DFT results

intermetallic La4Pt3Au (space group Pmm2), neutral gold-on-platinum antisite (Au_Pt) (site 3 of 3), 32-site supercell by MS-PBEl => density of states within about 0.4 eV of the Fermi level 0.753 states/eV per atom
rhombohedral Sb (space group R-3m) by r²SCAN (remark: doubtful) => density of states within about 0.4 eV of the Fermi level 0.128 states/eV per atom
Ti5Zn2Al (space group I4/mmm) by HSE => density of states within about 0.4 eV of the Fermi level 0.688 states/eV per atom
gold (Au), silver substitutional (Ag_Au), doped with 6.25% silver by r²SCAN => density of states within about 0.4 eV of the Fermi level 0.266 states/eV per atom
HfZrCGe (space group P-6m2), neutral carbon monovacancy (V_C), 32-site supercell by r²SCAN => density of states within about 0.4 eV of the Fermi level 0.420 states/eV per atom
barium vanadium phosphide (BaV2P2) (space group I4/mmm), molybdenum at the vanadium position (Mo_V), 1 out of 10 by HSE12 => density of states within about 0.4 eV of the Fermi level 0.377 states/eV per atom
intermetallic CaMg2Rh (space group Cmcm), neutral magnesium monovacancy (V_Mg), 32-site supercell by GGA-PBEsol => density of states within about 0.4 eV of the Fermi level 0.474 states/eV per atom
ordered Ta1.5Nb1.5WC2 (space group P3m1) by GGA-PBEsol => density of states within about 0.4 eV of the Fermi level 0.378 states/eV per atom
Ti2C (space group Fd-3m) by AM05 => density of states within about 0.4 eV of the Fermi level 0.538 states/eV per atom
AlB2-type chromium diboride (space group P6/mmm) by v2-sregTM => density of states within about 0.4 eV of the Fermi level 0.514 states/eV per atom, spin polarisation near the Fermi level 49.04 %, largest spin moment on one atom 1.807 μB; vs observed: ordered moment = 0.5 μB (hexagonal C32 (AlB2-type), single crystal, for Cr, neutron scattering)
MgVGe (space group P4/nmm) by MS-PBEl => density of states within about 0.4 eV of the Fermi level 0.559 states/eV per atom
zirconium aluminum carbide (Zr4AlC3) (space group P63/mmc), neutral carbon interstitial (C_i), 48-site supercell by HSE => density of states within about 0.4 eV of the Fermi level 0.188 states/eV per atom